First-principles data

DFT (r2SCAN) gives KGaOS [Pmm2] an enthalpy of formation of -1.39 eV per atom. DFT-PBEsol predicts that SnSeS [Pc] (2:2 superlattice) has an average electron effective mass of 0.22 m_0. hybrid DFT (HSE06) predicts that Zr4SiGe [P4/mbm] (2 + 2 superlattice) has a density of electronic states g(E) within roughly 0.4 eV on either side of the Fermi level of 0.346 states/eV per atom. DFT (LDA) gives LiCo2Si (lithium cobalt silicide) [Fm-3m] a density of electronic states g(E) within roughly 0.4 eV on either side of the Fermi level of 0.726 states/eV per atom, a Hill shear modulus of 131.4 GPa, a polycrystalline Young's modulus (Hill) of 324.7 GPa, a C11 of 353.5 GPa, a C12 of 130.4 GPa and a C44 of 146.6 GPa. hybrid DFT (HSE06) gives TiIr [P4/mmm] a theoretical E_gap of 0.00 eV. In the lab, TiIr (phase not stated) shows a band gap of 0 eV (a metal, no gap). hybrid DFT (HSE06) gives NaCuBrI [P3m1] a unit-cell parameter a of 4.449 Å, a c lattice constant of 7.434 Å, a theoretical density of 3.822 g/cm^3, a ⟨d_NN⟩ of 2.620 Å and a mean bond length at the Br site for 4-fold coordination of 2.708 Å. DFT (LDA) gives the Li-Y-Ag compound Li2YAg [F-43m] (remark: doubtful: it includes the strain energy of another functional's geometry) an enthalpy of formation of -0.05 eV per atom. PET-OMat-S (machine-learned potential) gives Ca2LaScCu2Se6 [P-1] (2:2 superlattice) a B_0 of 48 GPa. DFT (r2SCAN) predicts that Ag4PtAu [P-3m1] (4 + 4 superlattice) has a density of electronic states g(E) within roughly 0.4 eV on either side of the Fermi level of 0.298 states/eV per atom. DFT (r2SCAN) gives CoPdB2 [P21/c] (2 + 2 superlattice) an enthalpy of formation of -0.02 eV per atom. DFT (r2SCAN) gives ScInAl2Sb4 [P3m1] (2 + 2 superlattice) a density of electronic states g(E) within roughly 0.4 eV on either side of the Fermi level of 0.263 states/eV per atom. r²SCANh predicts that zinc metasilicate [R3c] has an E_onset (α = 10 μm⁻¹) of 7.055 eV, an optical reflectivity at a wavelength of 589 nm of 8.787 %, an index of refraction at 589 nm of 1.843, an extinction coefficient at 589 nm of 0.000, an index of refraction at 193 nm of 2.139 and an extinction coefficient at 193 nm of 0.059. When ZnSiO3 (amorphous) is measured, the refractive index is 1.65 (at 589 nm). LAK predicts that Ca4LaLuGe2N2 [P4/mmm] (1:1 superlattice) (remark: doubtful: it includes the strain energy of another functional's geometry) has an enthalpy of formation of -0.99 eV per atom. rev-vdW-DF2 gives ZrTiSe2S2 [P2/m] (2:2 superlattice) a density of electronic states g(E) within roughly 0.4 eV on either side of the Fermi level of 0.242 states/eV per atom. SevenNet-0 (machine-learned potential) predicts that ZrCrV4C2 [Amm2] (1 + 1 superlattice) (remark: doubtful: it relaxed to a cell whose proportions differ from the given one's by over 8%) has a maximum zone-centre vibrational frequency of the computational cell of 560.2 cm⁻¹. DFT (r2SCAN) predicts that the Sc-Au-Tl compound Sc2AuTl [P4/mmm] has a density of electronic states g(E) within roughly 0.4 eV on either side of the Fermi level of 0.774 states/eV per atom. DFT (r2SCAN) predicts that Ta2AsP [Imm2] (1:1 superlattice) has a theoretical density of 11.72 g/cm^3, a ⟨d_NN⟩ of 2.551 Å, a unit-cell parameter a of 3.364 Å, a b of 3.402 Å, a c lattice constant of 11.58 Å and a mean bond length at the P site for 6-fold coordination of 2.546 Å. DFT (r2SCAN) gives YLuAg2Te4 (yttrium lutetium silver telluride) [P-3m1] (1:1 superlattice) an enthalpy of formation of -1.05 eV per atom. optPBE-vdW predicts that HfZrI4Cl2 [C2] (1:1 superlattice) (remark: doubtful: it includes the strain energy of another functional's geometry) has an enthalpy of formation of -1.49 eV per atom. hybrid DFT (HSE06) predicts that CaCdSi2O6 [P4/mmm] (2 + 2 superlattice) has a theoretical density of 5.560 g/cm^3, a ⟨d_NN⟩ of 1.931 Å, a unit-cell parameter a of 3.570 Å, a c lattice constant of 14.28 Å, a mean bond length at the Ca site for 12-fold coordination of 2.522 Å and a mean bond length at the Cd site for 12-fold coordination of 2.527 Å. DFT (r2SCAN) predicts that the Zr-Sn compound Zr3Sn [P63/mmc] has a volume per atom of 22.3 A^3/atom. In the lab, Zr3Sn (Pm-3n) shows a volume of 22.31 Å³/atom (diffraction). optB88-vdW predicts that Nb2C [P-3m1] (remark: doubtful: it includes the strain energy of another functional's geometry) has an enthalpy of formation of -0.52 eV per atom. As measured, Nb2C (phase not stated) has a formation enthalpy of -0.65641 eV/atom (298 K). hybrid DFT (HSE06) gives SrMg2As2 (strontium magnesium arsenide) [I4/mmm] a theoretical density of 3.906 g/cm^3, a ⟨d_NN⟩ of 2.824 Å, a unit-cell parameter a of 4.244 Å, a c lattice constant of 13.50 Å and a mean bond length at the As site for 4-fold coordination of 2.659 Å. hybrid DFT (HSE06) gives SnPbO2 [Pmn21] (2 + 2 superlattice) (remark: doubtful) a harmonic mean of the directional hole effective masses of 1.087 m_0. WC predicts that bcc molybdenum has a B_0 of 282 GPa. In the lab, it shows a bulk modulus of 261 GPa (bcc). DFT (r2SCAN) gives the Ta-Nb-Fe-Pt compound Ta2Nb2FePt [Cmme] (1:1 superlattice) a theoretical density of 13.33 g/cm^3, a ⟨d_NN⟩ of 2.615 Å, a unit-cell parameter a of 8.624 Å, a b of 8.935 Å, a c lattice constant of 5.163 Å and a mean bond length at the Fe site for 10-fold coordination of 2.622 Å. SCAN gives Rb2SrCaAs2 (rubidium strontium calcium arsenide) [P-4m2] a harmonic mean of the directional hole effective masses of 1.091 m_0. HSE06+D3 predicts that SiGeS4 [P-3m1] (2:2 superlattice) has a theoretical density of 3.311 g/cm^3, a ⟨d_NN⟩ of 2.338 Å, a unit-cell parameter a of 3.323 Å, a c lattice constant of 24.01 Å, a mean bond length at the Si site for 6-fold coordination of 2.310 Å and a mean bond length at the Ge site for 6-fold coordination of 2.367 Å. rMS-RPBEl predicts that the Pt-Sn-Pb compound Pt6SnPb [Fm-3m] (1:1 superlattice) (remark: doubtful: it includes the strain energy of another functional's geometry) has an enthalpy of formation of -0.21 eV per atom. TPSS gives the Fe-Ni-Al-Ga compound Fe4Ni2AlGa [P-4m2] (2:2 superlattice) a magnetic moment of 1.21 Bohr magnetons per atom. MACE-MPA-0 (machine-learned potential) gives the Pd-Ag-Zn-Hg compound Pd4Ag2ZnHg [Pmma] (2:2 superlattice) a Hill shear modulus of 33.55 GPa, a polycrystalline Young's modulus (Hill) of 91.78 GPa, a Poisson's ratio (Voigt–Reuss–Hill average) of 0.368, an isotropic aggregate V_P of 3.756 km s⁻¹, a polycrystalline transverse sound velocity of 1.718 km s⁻¹ and an elastic Debye temperature θ_D of 226.1 K. DFT (r2SCAN) gives HfTiTe3 [P21/m] (remark: doubtful: it includes the strain energy of another functional's geometry) an enthalpy of formation of -0.85 eV per atom.